First-principles data

Formula, Symmetry, System, observed, Method, Remark, Result
bcc Mg, -, -, Mg (P63/mmc): bulk modulus = 35.6 GPa (isothermal), r²SCAN+D3(BJ), -, compression modulus 41 GPa
SnSSe, -, two-dimensional (2D) nanosheet, -, PBEsol, doubtful, electron affinity 5.76 eV
Pb2BiNbO6, P4/mmm, -, -, PBE, -, E_form -1.43 eV atom⁻¹
PVO4, "Cmmm, #65", -, -, PBEsol, not the ground state, N(E) within ~0.2 eV of E_F 0.375 states/eV per atom; DOS spin polarization near E_F 80.00 %; isotropic shear modulus μ (Hill approximation) 151.0 GPa; Young's modulus E in the Hill approximation 380.4 GPa
Dy2Ni2In, P4/mbm, -, -, PBE, -, average volume per atom 19.9 A^3/atom
rock-salt SrS, "Fm-3m, #225", +1% uniaxial strain along [001], unstrained SrS (Fm-3m): volume = 27.27 Å³/atom (diffraction), WC, -, average volume per atom 27.0 A^3/atom
Hf2ZrTiO8, "C222, #21", -, -, r2SCAN, doubtful: it includes the strain energy of another functional's geometry, E_form -3.62 eV atom⁻¹
Cu3As, "Pm-3m, #221", -, Cu3As (P-3c1): volume = 13.48 Å³/atom (diffraction), PBEsol, -, average volume per atom 12.7 A^3/atom